With DFT (LDA), we obtain for AgIrMoW (No. 25) ([100] axis strained uniaxially by +0.8%) an electronic density of states near the Fermi level (within about 0.2 eV) of 0.676 states/eV per atom, a Fermi velocity averaged over the Fermi surface of 3.979 10⁵ m/s, a strain energy of 1.106 meV/atom and an axial stress under uniaxial loading (tensile positive) of 3.337 GPa.
Calculations on rock-salt InN (Fm-3m) with LAK yield an atomic volume of 13.0 Å^3/atom. Measurements on InN (P63mc) find a volume of 15.39 Å³/atom (diffraction).
With PET-OMat-S (machine-learned potential), we obtain for ordered AlAs0.5Sb0.5 (No. 115) an atomic volume of 26.8 Å^3/atom.
Calculations on a sheet of CuF2 with DFT-PBE yield a nearest-neighbor distance averaged over all atoms of 1.930 angstrom, a distance between the outermost atomic planes of 1.876 angstrom, a b-axis length of 5.295 angstrom and an average of the 4 shortest interatomic distances from the Cu site of 1.932 angstrom.
With PET-OMat-S (machine-learned potential), we obtain for NaOH (No. 160) (strained +2.25% in shear between [0001] and [11-20]) a strain energy of 0.375 meV/atom and a σ_shear of 0.507 GPa.
With DFT (LDA), we obtain for NiCoFe2B2 (No. 42) (+2.25% biaxial strain in (001), no Poisson relaxation) a degree of spin polarisation around EF of -34.32 %, a maximum spin magnetic moment on a single atom of 1.588 μB and a half-trace of the in-plane stress tensor (compression negative) of 12.03 GPa.
Calculations on CdZnBe2O4 (No. 6) ([100] axis strained uniaxially by -1%) with DFT-PBEsol yield a lattice parameter along the a axis of 4.662 angstrom, a b-axis length of 2.935 angstrom, a cell length c of 5.680 angstrom, a theoretical density of 5.551 g/cm^3, a nearest-neighbor distance averaged over all atoms of 1.745 angstrom and a minimum first-shell distance around Be of 1.573 angstrom.
With vdW-DF-C09, we obtain for BiLaBaCl8 (No. 5) ([010] axis strained uniaxially by -1%) a directionally averaged hole effective mass (harmonic mean) of 1.637 m0.
Calculations on M'-TaYO4 (No. 13) with HSE03 yield a calculated VBM–CBM gap of 5.39 eV. Experiment gives TaYO4 (P2/c) an optical gap of 5.1 eV (at an unstated temperature, from absorption and luminescence, on a powder).
Calculations on Pt3Ge (No. 12) with DFT-PBEsol yield a minimum first-shell distance around Ge of 2.446 angstrom and a maximum first-shell Ge–neighbour separation r_max of 2.587 angstrom.
Calculations on Al2Ga2GeO8 (No. 12) ([001] axis strained uniaxially by +2%) with MACE-MPA-0+D3(BJ) (machine-learned potential) yield an atomic volume of 10.5 Å^3/atom.
With optB86b-vdW, we obtain for SnSi5 (Imm2) (at 1 GPa) a directionally averaged hole effective mass (harmonic mean) of 0.192 m0.
Calculations on Ag3SBr (No. 146) with optB88-vdW (remark: doubtful: it includes the strain energy of another functional's geometry) yield a ΔHf of -0.25 eV/atom.
With LAK, we obtain for SnIr2Mg (No. 225) (at the lattice parameters of MgNi2Sn) an electronic density of states near the Fermi level (within about 0.2 eV) of 0.309 states/eV per atom and a Fermi velocity averaged over the Fermi surface of 4.152 10⁵ m/s.
Calculations on Pb5Ag6Eu3 (No. 59) with PBE+U yield a lattice parameter along the a axis of 4.859 angstrom, a b-axis length of 13.97 angstrom and a cell length c of 10.99 angstrom.
With DFT (LDA), we obtain for YKCs2F6 (No. 225) a lowest ω_opt(Γ) (< 0 if imaginary) of -69.05 cm-1, a relative permittivity εr (electronic contribution, averaged over directions) of 2.342, an isotropically averaged refractive index n(λ → ∞) of 1.530 and a birefringence Δn (ne − no) of 0.000.